We ran HSE06+D3 on CuBeAuSiTe4 (I-4, no. 82) and found that its formation energy from the elements is -0.15 eV atom⁻¹.

When Mo2Tc (P-3m1) is calculated with r²SCAN, the D_calc is 10.55 g/cm^3, the energy above the lowest-energy combination of other phases is 61 meV/atom, the E_coh per atom is 5.77 eV atom⁻¹ and the DOS at the Fermi level is 0.94 per eV per atom.

When Bi4Te2S (R-3m) is calculated with HSE06 with spin-orbit coupling, the Eg (HSE06+SOC) is 0.00 eV and the topological gap (HSE06) is 0.00 eV.

When RaPbDyTaO6 (P21/c) is calculated with HSE06 (remark: 4f levels left out), the calculated min. direct gap is 4.99 eV.

When Ac2MgO4 (I4/mmm) is calculated with PBE0, the Eg (PBE0) is 4.62 eV.

We ran r²SCAN on intermetallic YPb3(110) surface (Pm-3m, no. 221) and found that its work function Φ is 3.56 eV.

We ran r2SCAN+rVV10 on Na3Cu3SeS2 (Cmcm) and found that its calculated Kane energy at the minimum direct band gap is 3.38 eV.

When HfSiO4 (I41/amd) is calculated with r²SCAN, the formation energy from the elements is -3.45 eV atom⁻¹. Measurements on it find a formation enthalpy of -2050 kJ/mol (powder, 298 K, drop solution calorimetry).